Calculated properties

compound & space group & theory & θ$_{D}$ [K] & experimental value \\
\hline
α-SnS & Pnma & PBE0 & 219 & Debye temperature = 198 K (from elastic constants, ultrasonic pulse echo) \\
tetragonal BaMn$_{2}$As$_{2}$ (barium manganese arsenide) & I4/mmm & r2SCANh & 262 & Debye temperature = 246 K (tetragonal ThCr2Si2-type, calorimetric, low-temperature heat capacity) \\
vulcanite copper(II) telluride & - & r2SCANh & 163 & - \\
pyrite-type PtSb2 & Pa-3 & HSE06+D3 & 320 & Debye temperature = 325 K (single crystal, 300 K, calorimetric, approximate, heat capacity) \\